DFT results

As measured, CrSBr (Pmmn) has a saturation moment per atom of 0.9167 μB (orthorhombic layered van der Waals, single crystal, in a saturating field, magnetization).
Q: What does r2SCAN+rVV10 give for CrSBr in Pmmn (remark: the magnetic order is undecided)?
A: The net magnetic moment is 1.00 μB per atom.

Q: What does DFT (PBE) give for Nb2SrO4 in Pmc2_1?
A: The net magnetic moment is 0.00 μB per atom.

Q: What does HSEsol give for cubic Na3SbSe4 in I-43m?
A: The formation energy is -0.83 eV per atom.

Measurements on CsBr (Pm-3m) find a band gap of 7.3 eV (CsCl type, mostly low-temperature values).
Q: What does DD-r2SCANH with spin-orbit coupling give for CsCl-type CsBr in Pm-3m?
A: The computed band gap is 7.28 eV.

Q: What does r2SCAN meta-GGA give for AlCs3F6 in R-3c?
A: The net magnetic moment is 0.00 μB per atom.

Q: What does r2SCAN+rVV10 give for Bi2HgSe4 in Cmc21?
A: The density is 7.78 g/cm³, the energy above competing phases is -4 meV/atom and the cohesive energy is 2.77 eV/atom.

Q: What does HSE06 hybrid DFT give for AgNaF3 in Cc?
A: The computed least direct gap is 2.54 eV and the density is 4.18 g/cm³.

Task: estimate the DFT (PBEsol) result for Ti4Li3C in R-3m.
Answer: formation energy -0.14 eV per atom